First-principles data

formula  symmetry  theory  result  lab value
C6H8AuN3  C2/m, No. 12  r²SCAN+rVV10  V/N 10.0 Å³/atom  volume 10.48 Å³/atom (100 K, diffraction)
La2Pt4CuAs3  P-4m2, No. 115  r2SCAN meta-GGA  Drude plasma frequency 3.45 eV; root-mean-square Fermi velocity 4.48 ×10⁵ m/s; ρ_0λ product 20.0 ×10⁻¹⁶ Ω m²; plasma frequency along the direction where it is lowest 1.97 eV; maximum plasma frequency 3.99 eV; product of bulk resistivity and mean free path (ρ_0λ) along the optimal axis 15.3 ×10⁻¹⁶ Ω m²  -